crystal; symmetry; case; functional; remark; formation energy [eV atom⁻¹]; measured
Ca2NiH4; Cmmm; -; PET-OMat-S (machine-learned potential); -; -0.4; -
ordered WS1.25Se0.75; Cm; Cm ordering, 55% unlike pairs; PET-OMat-S+D3(BJ) (machine-learned potential); -; -0.8; -
LuTi5; P6/mmm; -; DFT (PBEsol); -; 0.3; -
NaBe3CoF9; Cc; -; PBE+U; -; -3.2; -
Ti4Pt3PdSi8; Pm; -; r2SCAN meta-GGA; -; -0.5; -
ordered Sn0.25Si0.75C; P-43m; -; PET-MAD-S 1.6 (machine-learned potential); -; 0.0; -
Ge2Ga2Te5; P-3m1; -; r2SCAN meta-GGA; doubtful: it includes the strain energy of another functional's geometry; -0.1; -
TiSn2S6; P-3m1; -; optB88-vdW; -; -0.8; -
Ag2PbPAs; P4mm; -; DFT-LDA; -; 0.3; -
MoReS4; P-6m2; -; PBE+D3(BJ); -; -0.7; -
TaSi4CGe4; Cm; -; DFT (PBEsol); -; 0.3; -
K4NCl; P-6m2; -; rev-vdW-DF2; -; -0.3; -
ordered Mg0.75Zn0.25O; R-3m; -; DFT (PBEsol); -; -2.5; -
ordered Ga0.125Al0.875N; P3m1; -; DFT (PBEsol); -; -1.4; -
rock-salt zirconium nitride; -; -; DFT (PBEsol); -; -2.0; formation enthalpy = -365.5 kJ/mol (298 K)
ordered Nb0.5Ta0.5; Cmmm; -; DFT (PBEsol); -; 0.0; -
CaSrTi2O6; P4/mmm; -; revTPSS; doubtful: it includes the strain energy of another functional's geometry; -3.1; -
Sc5Pb3; P63/mcm; -; optB88-vdW; doubtful: it includes the strain energy of another functional's geometry; -0.5; formation enthalpy = -0.6353 eV/atom (high-temperature direct synthesis calorimetry)
ordered Zr0.5Hf0.5C; P4/mmm; -; DFT (PBEsol); -; -1.0; -
Co2ZrPt2; I4/mmm; -; r2SCAN meta-GGA; doubtful: it includes the strain energy of another functional's geometry; -0.4; -
Na4TlVO4; Pmmn; -; PBE+U; -; -1.7; -
Y2Ag2MgSn; P3m1; -; PET-OMat-S (machine-learned potential); -; -0.4; -
ordered Li2Ge0.5Si0.5Se3; Cm; -; DFT (PBE); -; -0.8; -
LuEu4Mo2B7; Cmmm; -; PBE+U; -; 0.3; -
Hg3SeTe2; P3m1; -; DFT (PBEsol); doubtful; -0.2; -
MnFeCo6; P4/mmm; -; DFT (PBE); -; 0.1; -
Ca3Ag3P2Bi; P-6; -; r2SCAN+D3(BJ); -; -0.8; -
SrZr3O6; P4/mmm; -; DFT (PBE); doubtful: it includes the strain energy of another functional's geometry; -2.7; -
Au5Cu3Sn8; P2/m; -; DFT (PBEsol); -; -0.2; -
Ag2GaBSi2; P-6m2; -; PET-OMAD-S (machine-learned potential); -; 0.6; -
Li5Sn7; I4mm; -; PET-MAD-S 1.6 (machine-learned potential); -; -0.2; -
ZrNiSi4; R-3m; -; DFT (PBE); doubtful: it includes the strain energy of another functional's geometry; -0.4; -